Q: What does GGA-PBE give for trigonal B₃NPAs in P3m1, trigonal?
A: The atomic volume is 10.6 Å³/atom.

Task: estimate the GGA-PBE result for tetragonal Li₂ZnOSe in P4/mmm, tetragonal.
Answer: polycrystalline shear modulus in the Voigt-Reuss-Hill approximation 45.33 GPa, VRH-averaged elastic modulus E 113.0 GPa, elastic constant C11 120.1 GPa, elastic constant C12 35.86 GPa and elastic constant C13 54.69 GPa

Q: What does r2SCAN meta-GGA give for tetragonal KSrZrNbO₆ in P4/nmm, tetragonal?
A: The energy difference ΔE with respect to the F4̄3m ordered configuration is 28.52 meV atom⁻¹.

Task: estimate the GGA-PBE result for CO2 in P3221 (at 4 GPa).
Answer: theoretical E_g (direct) 6.546 eV

Q: What does non-SCC DFTB (tight binding) give for coesite (silica) in C2/c, monoclinic (under biaxial strain of +0.75% in the (001) plane)?
A: The strain energy E_s is 0.708 meV atom⁻¹ and the average of the two in-plane principal stresses (tension taken as positive) is 1.398 GPa.

Task: estimate the GFN1-xTB (tight binding) result for monoclinic ordered Sn₀.₁₂₅Ge₀.₈₇₅ in Cm, monoclinic.
Answer: atomic volume 25.2 Å³/atom

Q: What does GGA-PBEsol give for monoclinic Ta₂Nb₂Si₃Ge in Pm, monoclinic (under biaxial strain of +1.5% in the (001) plane)?
A: The DOS within ~0.2 eV of E_F is 0.453 states/eV per atom, the strain energy E_s is 3.820 meV atom⁻¹ and the average of the two in-plane principal stresses (tension taken as positive) is 2.277 GPa.

Task: estimate the HSE06@PBE result for rhombohedral NaHF₂ (sodium bifluoride) in R3̄m, rhombohedral.
Answer: theoretical VBM–CBM gap 9.09 eV

Task: estimate the PET-MAD-S 1.6 (machine-learned potential) result for monoclinic SrHfAs₆ in Cm, monoclinic.
Answer: heat of formation -0.43 eV per atom

Q: What does GGA-PBEsol give for rhombohedral ordered Sn₀.₄Ge₀.₃Si₀.₃ in R3m, rhombohedral?
A: The unit-cell edge length a is 4.188 angstrom, the c lattice constant is 52.06 angstrom, the volumetric mass density is 4.895 g cm⁻³, the average nearest-neighbor distance ⟨d_NN⟩ is 2.527 angstrom, the minimum first-shell distance around Si is 2.350 angstrom and the distance from silicon to the furthest atom in its first coordination sphere is 2.580 angstrom.

Q: What does GGA-PBEsol give for Hf3AlC2 MAX phase in P63/mmc?
A: The bulk modulus K is 164 GPa.

Task: estimate the TPSS result for hexagonal BaLa₂Zr in P6̄m2, hexagonal (remark: doubtful: it includes the strain energy of another functional's geometry).
Answer: heat of formation 0.26 eV per atom

Task: estimate the GGA-PBE result for spinel cadmium chromium selenide in Fd3̄m, cubic (+1% axial strain in the [111] direction).
Answer: net magnetization 0.86 μ_B/atom
In experiments on unstrained CdCr2Se4 (Fd-3m), the saturation moment per atom is 0.8571 μB (powder, SQUID magnetometry at low temperature).

Q: What does GGA-PBE give for CuAu-ordered Ga₀.₅Al₀.₅N in P4̄m2, tetragonal (under biaxial strain of -2% in the (001) plane)?
A: The strain perpendicular to the (001) plane is 2.048 %.

Q: What does GGA-PBEsol give for zinc-blende GaN in F-43m (-1.2% biaxial strain in the (001) plane) (remark: without LO-TO splitting)?
A: The highest phonon wavenumber at q = 0 (without LO–TO splitting) is 548 cm⁻¹.
As measured, unstrained GaN (F-43m) has a highest zone-centre phonon of 552 cm⁻¹.

Q: What does PBE+U give for triclinic SrMn₂Ge₂O₈ in P1, triclinic?
A: The atomic volume is 14.6 Å³/atom.

Q: What does GGA-PBE give for cubic SrHF (strontium hydride fluoride) in F4̄3m, cubic (under biaxial strain of +0.75% in the (001) plane)?
A: The strain energy E_s is 0.599 meV atom⁻¹ and the average of the two in-plane principal stresses (tension taken as positive) is 0.748 GPa.

Task: estimate the PET-OMat-S (machine-learned potential) result for trigonal Sn₃N₄ (tin nitride) in P31c, trigonal.
Answer: elastic constant C44 45.65 GPa

Task: estimate the revTPSS result for tetragonal Ta₂Nb₂CN₃ in I4/mmm, tetragonal.
Answer: DOS within ~0.2 eV of E_F 0.457 states/eV per atom

Q: What does optB88-vdW give for orthorhombic CuTaS₃ in Pnma, orthorhombic (under biaxial strain of +1% in the (001) plane)?
A: The CBM effective mass is 0.97 m_e.

Q: What does PBE+D3(BJ) give for orthorhombic Cu₂HOI in Pnma, orthorhombic (remark: doubtful)?
A: The m_h* (harmonic average over directions) is 1.180 m_e.

Q: What does GGA-PBEsol give for YZnGaO4 in R3m (+0.8% biaxial strain in the (10-10) plane)?
A: The strain energy E_s is 0.874 meV atom⁻¹ and the average of the two in-plane principal stresses (tension taken as positive) is 1.918 GPa.

Q: What does GGA-PBE give for tetragonal K₄PtNiH₄ in P4/mmm, tetragonal?
A: The heat of formation is -0.13 eV per atom.

Task: estimate the r2SCAN meta-GGA result for Hg4MgSeTe4 in I-4.
Answer: atomic volume 33.9 Å³/atom